Q: What does HSE06 give for orthorhombic perovskite SrHfO3 in #62?
A: The calculated maximum gap around the Fermi energy is 5.859 eV and the calculated energy separation between the highest filled and lowest empty states is 5.859 eV.
In experiments on SrHfO3 (Pnma), the band gap is 6.1 eV (film, spectroscopic ellipsometry).

Task: estimate the RS-DDH+SOC result for neutral Ge on the Ca site in BaCaGeS4 in #11 (56-atom supercell).
Answer: calculated maximum gap around the Fermi energy 3.865 eV and calculated energy separation between the highest filled and lowest empty states 3.865 eV

Q: What does rev-vdW-DF2 give for a Na atom occupying an In lattice site in Ti2InN in #194 (1/8 substitution) (remark: doubtful: it includes the strain energy of another functional's geometry)?
A: The substitutional energy is 1.63 eV.

Q: What does TASK give for MoIr3 in #194?
A: The DOS within ~0.4 eV of EF is 0.565 states/eV per atom.